Crystal & Symmetry & Case & Theory & Remark & Result & measured \\
\hline
anatase (TiO2) & - & - & revPBE & the highest polar mode's & zone-centre transverse optical phonon frequency 381 cm⁻¹ & - \\
Al1 Ca1 N3 Si1 & Cc & structure relaxed at the r²SCAN level & r2SCAN0 & - & computed band gap 5.77 eV & Al1 Ca1 N3 Si1 (Cmc21): optical gap = 5.3 eV (powder, absorption edge, approximate, diffuse reflection) \\
zirconium tin sulfide ZrSnS3 & Pnma & - & HSEsol & - & mean atomic volume 23.6 A^3/atom & volume = 23.63 Å³/atom (295 K, diffraction) \\
fluorite-type SrF2 & - & - & r2SCAN+rVV10 & - & G (polycrystalline average) 36.1 GPa; tensile modulus (isotropic) 93.8 GPa; orientation-averaged Poisson's ratio 0.298; elastic stiffness constant C11 131 GPa; elastic stiffness constant C12 50.8 GPa; elastic stiffness constant C13 50.8 GPa & shear modulus = 35 GPa (298 K, ultrasonic pulse superposition), Young's modulus = 85 GPa (single crystal), Poisson's ratio = 0.29, C11 = 124 GPa, C12 = 43.05 GPa (fluorite, single crystal, 300 K, ultrasonic) \\